formula; space group; system; measured; theory; calculated E_g (direct) [eV]
ScBiO4; Cmmm; -; -; hybrid DFT (HSE06); 1.681
KTaO3; Pm-3m; +2.4% uniaxial strain along [001]; unstrained KTaO3 (Pm-3m): smallest direct gap = 4.15 eV (295 K, spectroscopic ellipsometry); DFT (LDA); 2.633